HfPtNiIn (F-43m), (110) surface, 9.0 Å film | GGA-PBEsol | vacuum work function 4.26 eV
ordered TaW$_{0.5}$Mo$_{0.5}$P$_2$ (No. 187), (11$\bar{2}$0) surface, 8.1 Å film | mBEEF | vacuum work function 4.44 eV
CaPd$_2$GeSi (No. 107), (100) surface, 8.4 Å film | GGA-PBEsol | vacuum work function 4.14 eV
lanthanum ruthenium antimonide (LaRu$_2$Sb$_2$), (101) slab, about 8 Å thick (on the ordered crystal's own axes), with As for the outermost Sb | GGA-PBEsol | vacuum work function 4.56 eV
ZrRhAs (Pnma), (010) surface, 5.9 Å film | r²SCAN | vacuum work function 4.17 eV
Rh$_4$Co intermetallic (No. 87), (110) surface, 8.3 Å film | EV93 (remark: doubtful) | vacuum work function 3.97 eV
LaCu$_2$ intermetallic (No. 141), (110) surface, 12.7 Å film | SG4 | vacuum work function 3.00 eV
ordered Ta$_{0.75}$Nb$_{0.25}$P (No. 44), (100) surface, 4.9 Å film | GGA-PBEsol | vacuum work function 4.42 eV
monoclinic molybdenum(IV) telluride, atomically thin sheet, 2 layers | mTASK | vacuum work function 4.32 eV [expt.: MoTe2 (1T' (monoclinic), P21/m): work function = 4.5 eV (film, UPS)]
cerium rhodium germanide (CeRh$_2$Ge$_2$) (No. 139), (100) surface, 6.2 Å film | GGA-PBEsol | vacuum work function 3.98 eV
Pd$_2$AuZn intermetallic, (110) slab, about 9 Å thick, with Cu for the outermost Au | r²SCAN | vacuum work function 4.70 eV
Ta$_2$CN (No. 36), (110) surface, 8.2 Å film | r²SCAN | vacuum work function 2.93 eV